{"formula": "monoclinic Mn2O3Ra", "sg": "C2/m", "case": "neutral oxygen interstitial (O_i), 36-atom supercell", "xc": "DD-PBE0", "calculated largest gap near EF [eV]": 1.930, "calculated energy gap between occupied and unoccupied states [eV]": 1.930, "net spin magnetization integrated over the cell [μ_B]": 0.000, "maximum site-projected spin moment [μ_B]": 4.215}
{"formula": "monoclinic HfS2Se2Zr", "sg": "P21/m", "case": "neutral hafnium vacancy (V_Hf), 24-atom supercell", "xc": "LAK", "calculated largest gap near EF [eV]": 1.231, "calculated energy gap between occupied and unoccupied states [eV]": 1.231}
{"formula": "tetragonal C2CuK", "sg": "P42/mmc", "case": "neutral potassium interstitial (K_i), 32-atom supercell", "xc": "HSE06", "calculated largest gap near EF [eV]": 2.764, "calculated energy gap between occupied and unoccupied states [eV]": 0.000}
{"formula": "monoclinic gallium(III) selenide", "case": "nickel atom occupying a gallium lattice site (Ni_Ga) (site 2 of 2), substitution level 1/12", "experimental value": "undoped Ga2Se3 (β, Cc): band gap 1.98 eV (300 K, electrical)", "xc": "HSE06", "remark": "doubtful", "calculated largest gap near EF [eV]": 0.884}
{"formula": "orthorhombic Rb2S4Zn3", "sg": "Ibam", "xc": "HSE06", "calculated largest gap near EF [eV]": 3.849, "calculated energy gap between occupied and unoccupied states [eV]": 3.849}
{"formula": "alpha-Cu3V2O8", "sg": "P-1", "case": "Bi substituting for V, 1 in 4", "experimental value": "undoped Cu3V2O8 (P-1): band gap 2.18 eV (powder, diffuse reflectance)", "xc": "r²SCAN0", "remark": "doubtful", "calculated largest gap near EF [eV]": 3.382, "calculated energy gap between occupied and unoccupied states [eV]": 3.382, "net spin magnetization integrated over the cell [μ_B]": 4, "maximum site-projected spin moment [μ_B]": 0.791}
{"formula": "rhombohedral Ba2BiO6Ta", "case": "rhodium atom occupying a tantalum lattice site (Rh_Ta), substitution level 1/4", "experimental value": "Ba2BiO6Ta (R-3): band gap 3.2 eV (film, 40 nm, optical absorption)", "xc": "HSE06", "calculated largest gap near EF [eV]": 1.078, "calculated energy gap between occupied and unoccupied states [eV]": 0.591, "net spin magnetization integrated over the cell [μ_B]": 2, "maximum site-projected spin moment [μ_B]": 1.171}
{"formula": "Si3C", "sg": "R3", "xc": "HSE06", "calculated largest gap near EF [eV]": 1.202, "calculated energy gap between occupied and unoccupied states [eV]": 1.202}
{"formula": "SnGeSi2O8", "sg": "P2/m", "case": "neutral Ge vacancy, 48-atom cell", "xc": "PBEsol", "remark": "doubtful: the moment doesn't fit the electron count, so bands are partly filled on this k-mesh", "calculated largest gap near EF [eV]": 2.418, "calculated energy gap between occupied and unoccupied states [eV]": 0.000}
{"formula": "tetragonal Br4Cl2Cs2Po", "sg": "I4/mmm", "case": "sulfur atom occupying a bromine lattice site (S_Br), substitution level 1/16", "xc": "HSE06", "calculated largest gap near EF [eV]": 1.803, "calculated energy gap between occupied and unoccupied states [eV]": 1.526, "net spin magnetization integrated over the cell [μ_B]": 1, "maximum site-projected spin moment [μ_B]": 0.710}
{"formula": "trigonal AlAsInSb", "sg": "P3m1", "xc": "HSE06", "calculated largest gap near EF [eV]": 0.309, "calculated energy gap between occupied and unoccupied states [eV]": 0.309}
{"formula": "monoclinic Ba2Cu2Se5Th", "sg": "C2/m", "xc": "PBEsol", "calculated largest gap near EF [eV]": 0.538, "calculated energy gap between occupied and unoccupied states [eV]": 0.538}
{"formula": "hexagonal perovskite Ba5Nb4O15", "case": "sodium atom occupying a barium lattice site (Na_Ba) (site 3 of 3), substitution level 1/5", "experimental value": "undoped Ba5Nb4O15 (P-3m1): band gap 3.8 eV", "xc": "HSE06", "calculated largest gap near EF [eV]": 3.428, "calculated energy gap between occupied and unoccupied states [eV]": 0.000, "net spin magnetization integrated over the cell [μ_B]": 1, "maximum site-projected spin moment [μ_B]": 0.309}
{"formula": "monoclinic Br4InRbTl2", "sg": "P2/m", "case": "neutral thallium vacancy (V_Tl) (site 2 of 2), 32-atom supercell", "xc": "PBEsol", "calculated largest gap near EF [eV]": 1.708, "calculated energy gap between occupied and unoccupied states [eV]": 0.000}
{"formula": "tetragonal MgRbSb", "sg": "P4/nmm", "case": "neutral antimony vacancy (V_Sb), 48-atom supercell", "xc": "DD-RSH-CAM", "calculated largest gap near EF [eV]": 1.154, "net spin magnetization integrated over the cell [μ_B]": 1, "maximum site-projected spin moment [μ_B]": 0.016}
{"formula": "CrVO4-type PVO4", "sg": "Cmcm", "case": "neutral P-on-V antisite, 36-atom cell", "xc": "r2SCAN", "remark": "not the ground state", "calculated largest gap near EF [eV]": 0.740, "calculated energy gap between occupied and unoccupied states [eV]": 0.740}
{"formula": "monoclinic ordered GeS0.25Te0.75", "sg": "Cm", "xc": "EV93", "calculated largest gap near EF [eV]": 0.382, "calculated energy gap between occupied and unoccupied states [eV]": 0.382}
{"formula": "orthorhombic Al4GaP2Sb3", "sg": "Imm2", "xc": "LDA", "calculated largest gap near EF [eV]": 0.729, "calculated energy gap between occupied and unoccupied states [eV]": 0.729}
{"formula": "Ga4Al2BP7", "sg": "R3m", "xc": "optB86b-vdW", "calculated largest gap near EF [eV]": 0.755, "calculated energy gap between occupied and unoccupied states [eV]": 0.755}
{"formula": "rhombohedral KCrS2 (potassium chromium disulfide)", "sg": "R3m", "case": "titanium atom occupying a chromium lattice site (Ti_Cr), substitution level 1/7", "xc": "HSE06", "remark": "doubtful", "calculated largest gap near EF [eV]": 1.931}
{"formula": "orthorhombic ordered MgS0.25Te0.75", "sg": "Pmm2", "case": "neutral tellurium vacancy (V_Te) (site 1 of 2), 32-atom supercell", "xc": "HISS", "calculated largest gap near EF [eV]": 2.117, "calculated energy gap between occupied and unoccupied states [eV]": 2.117}
{"formula": "elpasolite AlF6NaRb2", "case": "lead atom occupying an aluminum lattice site (Pb_Al), substitution level 1/4", "xc": "DD-PBE0", "calculated largest gap near EF [eV]": 4.403, "calculated energy gap between occupied and unoccupied states [eV]": 4.183, "net spin magnetization integrated over the cell [μ_B]": 1, "maximum site-projected spin moment [μ_B]": 0.441}
{"formula": "chalcopyrite copper aluminum disulfide", "case": "arsenic atom occupying an aluminum lattice site (As_Al), substitution level 1/8", "experimental value": "undoped CuAlS2 (chalcopyrite, I-42d): band gap 3.5 eV (298 K)", "xc": "HSE06", "calculated largest gap near EF [eV]": 1.982, "calculated energy gap between occupied and unoccupied states [eV]": 1.982}
{"formula": "orthorhombic Al3AsGaP3", "sg": "Amm2", "case": "neutral phosphorus antisite on the aluminum site (P_Al) (next to 1 As and 3 P), 32-atom supercell", "xc": "LAK", "calculated largest gap near EF [eV]": 0.886, "calculated energy gap between occupied and unoccupied states [eV]": 0.262}